[DFT-r2SCAN] rhombohedral RbScC₂S₆ in R3̄: volumetric mass density = 2.283 g/cm³, average nearest-neighbor distance = 1.967 Å, a-axis length = 5.982 Å, lattice constant c = 24.43 Å, average nearest-neighbor distance for sulfur atoms = 1.713 Å
[DFT-r2SCAN] tetragonal NbAl₂Mn₃ in P4/mmm, keeping the HfAl₂Mn₃ lattice: D(E) averaged from about 0.2 eV below to about 0.2 eV above EF = 0.557 states/eV per atom, spin polarization ratio near the Fermi energy = -9.21 %, highest spin magnetic moment among all atomic sites = 3.660 μB
[rSCAN] L12 Fe₃Ga: atomic volume = 12.0 Å³ per atom; vs experiment: volume 12.67 Å³/atom (diffraction)
[DFT-r2SCAN] orthorhombic IrAl₅ in Pmmm, ε_biax = +2.4% in the (010) plane, all other strains zero: average nearest-neighbor distance = 2.700 Å, minimum distance from Ir to its nearest neighbors = 2.724 Å, maximum first-shell Ir–neighbour separation r_max = 2.930 Å
[DFT-r2SCAN] monoclinic SnSiC in Cm, keeping the GeSiC lattice: D(E) averaged from about 0.2 eV below to about 0.2 eV above EF = 0.187 states/eV per atom
[r2SCAN+D3(BJ)] monoclinic MgPb₂I₆ in C2/m: formation energy = -1.14 eV atom⁻¹
[PET-MAD-S 1.6+D3(BJ) (machine-learned potential)] HfRuI2Br4 in C2/m: VRH shear modulus G = 7.40 GPa, E_VRH = 19.06 GPa, ω_max(Γ) of the simulation cell = 231.6 cm⁻¹, polycrystalline Poisson's ratio ν (Hill average) = 0.287
[BLYP] tetragonal ScAuAg in I4mm: D(E) averaged from about 0.4 eV below to about 0.4 eV above EF = 0.392 states/eV per atom